r²SCAN+D3 predicts that zinc molybdate (ZnMoO4) (P-1, no. 2) (remark: D3 may have made this false) has a ΔHf of -2.0 eV atom⁻¹. When ZnMoO4 (P-1) is measured, the formation enthalpy is -1139.7 kJ/mol.

LDA gives rocksalt cesium hydride a theoretical band gap of 1.8 eV. Measurements on it find a band gap of 4.4 eV (at zero pressure).

G0W0@r²SCAN predicts that orthorhombic BaZn2As2 (geometry: r2SCAN) has a theoretical Eg^dir of 0.94 eV.

r²SCAN gives cubic magnesium germanide a lattice parameter along the a axis of 6.368 Å. In the lab, it shows a = 6.38 Å (antifluorite, 298 K).

r²SCAN+rVV10 gives BaIn2O4 (P21/c) an atomic volume of 15 Å3/atom. Experiment gives BaIn2O4 (P21/c) a volume of 14.68 Å³/atom (diffraction).

revPBE+D3 predicts that PbHfO3 (Pbam) has a lattice parameter along the a axis of 5.863 Å, a lattice constant b of 11.772 Å and a cell length c of 8.205 Å. In the lab, it shows a = 5.858, b = 11.722, c = 8.225 Å (diffraction, on the paper's own axes).

r²SCANh gives polydymite (trinickel tetrasulfide) a ΔHf of -0.5 eV atom⁻¹. As measured, it has a formation enthalpy of -301.2 kJ/mol (298 K).

rev-vdW-DF2 gives silicon tetraiodide (SiI4) (Pa-3, no. 205) an atomic volume of 41 Å3/atom. Experimentally, SiI4 (Pa-3) has a volume of 42.98 Å³/atom (diffraction).

rev-vdW-DF2 gives Laves phase RbBi2 a lattice parameter along the a axis of 9.575 Å. In experiments on it, a = 9.609 Å (C15).

vdW-DF-cx gives spinel cadmium chromium selenide (Fd-3m, no. 227) a ΔHf of -0.5 eV atom⁻¹.

r²SCAN+rVV10, corrected for spin-orbit coupling predicts that 7M-calcium pyrotantalate has a theoretical Eg^dir of 3.82 eV.

BEEF-vdW predicts that strontium peroxide (SrO2) (I4/mmm, no. 139) has a lattice parameter along the a axis of 3.581 Å and a cell length c of 6.921 Å. When SrO2 (I4/mmm) is measured, a = 3.57, c = 6.63 Å (tetragonal, X-ray diffraction).

PBE predicts that Ag8SiS6 (Pna2_1, no. 33) (remark: it relaxed far from the starting structure) has a lattice parameter along the a axis of 15.179 Å, a lattice constant b of 7.596 Å and a cell length c of 10.692 Å. In the lab, it shows a = 15.024, b = 7.428, c = 10.533 Å (diffraction, on the paper's own axes).

PBE0 gives tetragonal zinc phosphide a θ_Debye of 364 K. When it is measured, the Debye temperature is 369 K (tetragonal, 160 K).

HSE06 predicts that iron pyroborate (Fe2B2O5) (P-1, no. 2) (geometry optimized at the r²SCAN+U level) has a theoretical band gap of 3.5 eV. In experiments on it, the band gap is 3.6 eV (absorption edge from diffuse reflectance).

optB88-vdW predicts that hexagonal Sc3In (P63/mmc) has a spin magnetic moment of Sc of 0.34 μB. When Sc3In (P63/mmc) is measured, the ordered moment is 0.051 μB (for Sc, magnetisation).